Simulation summary

compound & symmetry & case & functional & result & expt. \\
\hline
rhombohedral Ba2BiTaO6 & - & -3% biaxial strain parallel to (0001) & HSE06@PBE & theoretical smallest direct gap 3.765 eV & Ba2BiTaO6 (R-3): band gap 3.2 eV (film, 40 nm, optical absorption) \\
PbMg3S4 & R3m & - & GGA-PBEsol & density 3.389 g/cm³; mean distance to the nearest neighbour 2.491 Å; lattice constant a 4.045 Å; lattice constant c 42.35 Å; mean distance from the Mg site to its 4 nearest neighbours 2.458 Å & - \\
CoPd2Si6 & No. 164 & - & GGA-PBE & density 5.414 g/cm³; mean distance to the nearest neighbour 2.384 Å; lattice constant a 3.929 Å; lattice constant c 10.10 Å; mean distance from the Pd site to its 8 nearest neighbours 2.498 Å & - \\
cubic BaZrO3 & Pm-3m & +2.25% uniaxial strain along [001] & HSE06@PBE & theoretical smallest direct gap 5.197 eV & unstrained BaZrO3 (cubic perovskite, Pm-3m): smallest direct gap 5.3 eV (Γ-Γ) \\
Pb2HfTiO6 & No. 25 & - & PBE+U & mean electron effective mass 0.32 m_e & - \\
CrVS4 & No. 187 & +1.5% biaxial strain in (0001), no Poisson relaxation & PBE+D3(BJ) & net magnetic moment 0.12 μB/atom & - \\
SnSiO4 & No. 65 & - & PW91+U & volume 10.2 Å³/atom & - \\
Pb3TiZr2O9 & No. 65 & at p = 3 GPa & r²SCAN & lattice constant a 5.766 Å; lattice constant b 17.38 Å; lattice constant c 4.050 Å; density 8.148 g/cm³; mean distance to the nearest neighbour 2.110 Å; shortest distance from O to its first shell of neighbours 1.938 Å & - \\
In2GaAl4N7 & No. 44 & - & PET-OMAD-S (machine-learned potential) & elastic Debye temperature 597.7 K & - \\
CdZn3O4 & No. 121 & - & MACE-MPA-0 (machine-learned potential) & shear modulus (Hill average) 33.27 GPa; Young's modulus (Hill average) 91.15 GPa; elastic constant C11 140.0 GPa; elastic constant C12 106.3 GPa; elastic constant C13 105.6 GPa; elastic constant C33 136.7 GPa & - \\
SnWS2Se2 & P3m1 & - & r²SCAN & theoretical band gap 0.00 eV & - \\
FePtPdNi & No. 10 & uniaxial strain ε = +1.5% along [100] & PET-OMat-S (machine-learned potential) & energy relative to the unstrained cell 2.502 meV/atom; uniaxial stress, positive in tension 4.068 GPa & - \\